Ca2MgSi2O7 (P-421m): calculated and measured properties

Static dielectric constant. In the lab it is 11.83 (in the basal plane, two-terminal capacitance at 1 MHz), 11.7 (in the basal plane, 295 K, capacitance), 8 (along c, 295 K, capacitance) and 7.97 (along c, two-terminal capacitance at 1 MHz). Calculations give 12.9 with GGA-PBE, 11.5 with PBE+D3, 10.2 with r2SCAN+D3, 10.4 with r2SCAN+D4, 11.6 with PBE0, 11.2 with HSEsol, 10.1 with r2SCAN+rVV10, 13.6 with revPBE, 12.3 with GGA-PBEsol, 10.2 with HSE06+D3, 10.4 with r2SCANh, 11.2 with DFT-LDA, 10.7 with r2SCAN meta-GGA and 11.5 with HSE06 hybrid DFT.

C44. In the lab it is 30 GPa (295 K, piezoelectric resonance). Calculations give 23.3 GPa with HSE06 hybrid DFT, 20 GPa with B3LYP, 23.7 GPa with PBE0, 19.3 GPa with GGA-PBE, 28.2 GPa with optB88-vdW, 20.7 GPa with BEEF-vdW, 27.1 GPa with MS2, 27 GPa with vdW-DF-cx, 28.5 GPa with r2SCAN meta-GGA, 30.4 GPa with LAK, 23.1 GPa with GGA-PBEsol, 14.5 GPa with revPBE, 28.4 GPa with DFT-LDA and 30.6 GPa with HSE06+D3.

Lattice constant c. Measurements give 5.02 Å (åkermanite), 5.009 Å (akermanite), 5.01 Å (akermanite, single crystal, X-ray diffraction) and 5.015 Å (åkermanite). Calculations give 5.022 Å with rVV10, 4.902 Å with DFT-LDA, 5.002 Å with PBE0, 4.977 Å with GGA-PBEsol, 5.083 Å with vdW-DF2, 5.006 Å with HSE06 hybrid DFT, 5.132 Å with RPBE, 5.072 Å with BEEF-vdW, 4.994 Å with LAK, 5.113 Å with revPBE, 4.984 Å with r2SCAN meta-GGA, 4.971 Å with SCAN, 4.997 Å with PBE+D3 and 5.051 Å with GGA-PBE.

Volume. In the lab it is 12.81 Å³/atom (297 K, diffraction). Calculations give 12.73 Å³/atom with vdW-DF3-opt2, 12.77 Å³/atom with LAK, 12.8 Å³/atom with HSE06 hybrid DFT, 12.79 Å³/atom with PBE0, 13.13 Å³/atom with GGA-PBE, 12.15 Å³/atom with DFT-LDA, 13.25 Å³/atom with BEEF-vdW, 12.8 Å³/atom with revPBE+D3, 12.47 Å³/atom with HSEsol, 12.81 Å³/atom with rev-vdW-DF2, 12.7 Å³/atom with r2SCAN meta-GGA, 12.82 Å³/atom with AM05, 12.77 Å³/atom with PBE+D3 and 12.67 Å³/atom with GGA-PBEsol.

Density. Experiment gives 2.94 g/cm³ (akermanite, from specific gravity). Calculations give 2.969 g/cm³ with GGA-PBEsol, 2.97 g/cm³ with r2SCAN meta-GGA, 2.95 g/cm³ with HSE06 hybrid DFT and 3 g/cm³ with r2SCAN+rVV10.

C66. Experiment gives 54 GPa (295 K, piezoelectric resonance). Calculations give 58.7 GPa with GGA-PBE, 59.1 GPa with GGA-PBEsol, 66.7 GPa with r2SCAN0, 60 GPa with vdW-DF3-opt2, 60.4 GPa with vdW-DF2, 62.1 GPa with DFT-LDA, 66 GPa with LAK, 63.8 GPa with PBE0, 63.5 GPa with r2SCAN meta-GGA, 59.1 GPa with AM05, 59.3 GPa with rVV10, 58.4 GPa with revPBE+D3, 64.8 GPa with HSE06+D3 and 63.8 GPa with HSE06 hybrid DFT.